Simulation summary

Bi3SbTe6 (R3m) by PBE+D3 => cell volume per atom 34.4 Å3/atom
Na4B2O5 (C2/c), -1% biaxial strain in the (100) plane by PET-MAD-S 1.6 (machine-learned potential) => cell volume per atom 11.0 Å3/atom; vs experiment: unstrained Na4B2O5 (C2/c): volume 11.42 Å³/atom (diffraction)
AlB5N6 (Amm2) by LDA => cell volume per atom 9.6 Å3/atom
Zn2SeTe (P3m1), -0.75% biaxial strain in the (11-20) plane by LDA => cell volume per atom 24.3 Å3/atom
β-erbium dihydride by SevenNet-l3i5 (machine-learned potential) => cell volume per atom 11.3 Å3/atom; vs experiment: volume 11.20 Å³/atom (diffraction)
Cu2SnS3 (Cc), -0.8% uniaxial strain along [010] by LDA => cell volume per atom 18.9 Å3/atom; vs experiment: unstrained Cu2SnS3 (Cc): volume 20.11 Å³/atom (diffraction)
Mn3OF5 (P-1) by GGA-PBEsol (remark: not the ground state) => cell volume per atom 12.1 Å3/atom
2H-CuScO2 (P63/mmc), +1.2% biaxial strain in the (10-10) plane by GGA-PBEsol => cell volume per atom 12.7 Å3/atom; vs experiment: unstrained CuScO2 (P63/mmc): volume 12.79 Å³/atom (250 K, diffraction)
AlAuLu (F-43m) by MACE-MPA-0 (machine-learned potential) => cell volume per atom 23.2 Å3/atom
NiCo2RuSi8 (R3m), -2% uniaxial strain along [0001] by GFN1-xTB (tight binding) => cell volume per atom 14.5 Å3/atom
Al3Ga4As7 (Cm), Cm order with 52% unlike pairs by MACE-MPA-0 (machine-learned potential) => cell volume per atom 23.5 Å3/atom
gray As (R-3m) by GGA-PBE => cell volume per atom 22.6 Å3/atom; vs experiment: volume 21.30 Å³/atom (4 K, diffraction)
delta-TiH2 (Fm-3m) by GGA-PBEsol => cell volume per atom 7.0 Å3/atom; vs experiment: volume 7.42 Å³/atom (diffraction)
Bi3SbS6 (R3m) by LDA => cell volume per atom 24.0 Å3/atom
SnZrSr2O6 (Pmm2) by MACE-MPA-0 (machine-learned potential) => cell volume per atom 14.3 Å3/atom
PdCoFe2 (P4/mmm) by PET-OMat-S (machine-learned potential) => cell volume per atom 12.7 Å3/atom
SnO2 (P6222) by SevenNet-0 (machine-learned potential) => cell volume per atom 23.4 Å3/atom; vs experiment: SnO2 (P42/mnm): volume 11.92 Å³/atom (diffraction)
Cd2SeTe (R3m) by PET-OMat-S (machine-learned potential) => cell volume per atom 33.1 Å3/atom
rhombohedral bismuth by GGA-PBE => cell volume per atom 36.8 Å3/atom; vs experiment: volume 35.07 Å³/atom (78 K, diffraction)
Mg3ZnS4 (Cmmm) by r²SCAN => cell volume per atom 17.3 Å3/atom
Sn2GeTe3 (P-3m1) by PET-OMAD-S (machine-learned potential) => cell volume per atom 29.1 Å3/atom
ZnCaO2 (P3m1) by GGA-PBEsol => cell volume per atom 14.5 Å3/atom
TiZrAs2 (P3m1), P3m1 order with 32% unlike pairs by PET-OMat-S (machine-learned potential) => cell volume per atom 19.0 Å3/atom
Cs2Mg2SbBi (P4mm) by PBE+D3(BJ) => cell volume per atom 36.5 Å3/atom
GaIn3PSb3 (Pmm2) by PBEsol+D3 => cell volume per atom 30.6 Å3/atom
Pb2STe (P4/mmm) by GGA-PBE => cell volume per atom 31.6 Å3/atom
BeBrCl (Pbam), -2% uniaxial strain along [001] by PBE+D3(BJ) => cell volume per atom 24.3 Å3/atom
Pt2Si (diplatinum silicide) (I4/mmm) by GGA-PBEsol => cell volume per atom 15.3 Å3/atom; vs experiment: volume 15.49 Å³/atom (diffraction)
Al2Cu2Ag (R3m) by GGA-PBE => cell volume per atom 14.7 Å3/atom
wurtzite GaAs (P63mc), at 1 GPa by SevenNet-l3i5 (machine-learned potential) => cell volume per atom 23.4 Å3/atom; vs experiment: GaAs (F-43m) at ambient pressure: volume 22.59 Å³/atom (diffraction)
SnO (Cmce), started as Cmc21 by r2SCAN+D3(BJ) => cell volume per atom 17.8 Å3/atom; vs experiment: SnO (P4/nmm): volume 17.48 Å³/atom (diffraction)
ZrHf2O6 (P-3m1), at 2.5 GPa by GGA-PBEsol => cell volume per atom 10.6 Å3/atom